Calculated properties

[r2SCAN+U] K2Mn2HF5 [P4/mmm, tetragonal]: largest site-resolved magnetic moment = 3.94 μB, magnetic polarization J = 0.00 T, E(lowest non-FM order) − E(FM) = -32.9 meV per magnetic atom
[r2SCAN+U] MnWO3F3 [P1]: bulk modulus K = 32 GPa
[r²SCAN] U4BeSi3 [Pmm2, orthorhombic]: density ρ = 12.08 g/cm3, E_coh = 5.25 eV/atom, density of states at the Fermi level = 0.75 per eV per atom
[r2SCAN+rVV10] Cs2PbHgCl6 [C2/m, monoclinic]: elastic shear modulus = 7 GPa, modulus of elasticity = 20 GPa
[r²SCAN] NiMnO2 [Fd-3m, cubic]: computed minimum direct band gap = 1.86 eV
[r²SCAN] trichromium tetroxide [I4_1/amd, tetragonal]: atomic volume = 10 Å³/atom
[r2SCAN+D4] Zr2Te3Cl4 [Cm, monoclinic]: density ρ = 4.52 g/cm3
[r²SCAN] CuFeO(PO4) [C2/c, monoclinic]: E(lowest non-FM order) − E(FM) = -84 meV per magnetic atom
[GGA-PBE] NaZnSb [Pnma]: density ρ = 4.81 g/cm3, energy relative to competing phases = -87 meV atom⁻¹, E_coh = 1.95 eV/atom
[HSE] Rb2CuInI6 [R3, rhombohedral]: computed E_gap = 1.6 eV
[r2SCAN+rVV10] Ba2YRuO6 [Fm-3m]: formation energy = -2.8 eV/atom
[r²SCAN] Pd(BF4)F [P4/n, tetragonal]: net magnetization = 0.0 μB per atom
[r2SCAN+U] double perovskite Y2CoRuO6: atomic volume = 11 Å³/atom
[PBEsol+DMFT at 600 K with a fixed double counting, paramagnetic] MnBe2 [Fd-3m, cubic], double counting: fixed, kelvin: 600: band gap of the paramagnetic state from DMFT = 0.0 eV, DMFT quasiparticle mass enhancement m*/mb = 2.2, DMFT Sommerfeld coefficient Cel/T per formula unit = 12.6 mJ/(mol K²), largest persistent on-site moment along one axis in the paramagnetic DMFT solution = 1.0 μB, max. local √⟨m_z²⟩ (DMFT) = 2.19 μB
[GGA-PBE] cesium hexachloroplatinate(IV) [Fm-3m, cubic]: net magnetization = 0.0 μB per atom
[r2SCAN+U+rVV10] molybdenum(V) chloride [Pnna, orthorhombic]: atomic volume = 25 Å³/atom [measured: MoCl5 (C2/m): volume 25.90 Å³/atom (diffraction)]